Calculated properties

- K2AgAuTe2 [P-6m2, hexagonal]: PBEsol cell volume per atom 30.8 Å³/atom
- CsAcCl4 [Fd-3m]: r²SCAN cell volume per atom 34.7 Å³/atom
- BaCa6 [R-3, rhombohedral]: PBEsol cell volume per atom 42.4 Å³/atom
- Mg2TiSiN4 [Pmn21]: PET-OMat-S+D3(BJ) (machine-learned potential) cell volume per atom 11.4 Å³/atom
- Hf5ZrCo2 [Cm]: HSE12s cell volume per atom 19.7 Å³/atom
- KInS [Cmcm, orthorhombic]: r²SCAN cell volume per atom 30.0 Å³/atom
- ordered Sn0.25Ge0.5Si0.25Te1.25S0.75 [P1, triclinic]: MACE-MPA-0+D3(BJ) (machine-learned potential) cell volume per atom 29.3 Å³/atom
- Ag2In2STe3 [C2]: HSE06 cell volume per atom 31.6 Å³/atom
- Sc2Co3Al [R-3m, rhombohedral]: PET-OMat-S (machine-learned potential) cell volume per atom 14.3 Å³/atom
- Ti3Rh4In [C2/m]: PBEsol cell volume per atom 15.1 Å³/atom
- ordered Mg0.5Zn0.5Te [Fdd2, orthorhombic]: r²SCAN cell volume per atom 31.1 Å³/atom
- HfPtAl [P-62m, hexagonal]: r²SCAN cell volume per atom 17.4 Å³/atom
- CoNi2Cu3 [Pm, monoclinic]: PET-OMat-S (machine-learned potential) cell volume per atom 11.2 Å³/atom
- TiNb2 [I4/mmm, tetragonal]: PBEsol cell volume per atom 17.1 Å³/atom
- ScHf4Rh5 [P4/mmm, tetragonal]: PBEsol cell volume per atom 16.8 Å³/atom
- BeHg3Te3S [Pm]: r²SCAN cell volume per atom 29.7 Å³/atom
- Zr3NbC2N2 [R-3m, rhombohedral]: PBEsol cell volume per atom 11.8 Å³/atom
- Sr2OSe [Cmcm, orthorhombic]: r²SCAN cell volume per atom 25.6 Å³/atom
- BaSrZnBi2 [Cmc21]: PET-OMat-S+D3(BJ) (machine-learned potential) cell volume per atom 34.6 Å³/atom
- PtCuAg4 [C2/m, monoclinic]: r²SCAN cell volume per atom 16.0 Å³/atom
- Ba2ZnBi2 [Ibam, orthorhombic]: PET-MAD-S 1.6 (machine-learned potential) cell volume per atom 38.1 Å³/atom; vs experiment: volume 36.96 Å³/atom (200 K, diffraction)
- W2RuIr [C2/m, monoclinic]: r²SCAN cell volume per atom 14.9 Å³/atom
- Co2Ag5Al [P4mm, tetragonal]: PBEsol cell volume per atom 14.8 Å³/atom
- K2SrZn2S4 [C2/m, monoclinic]: HSE06 cell volume per atom 26.0 Å³/atom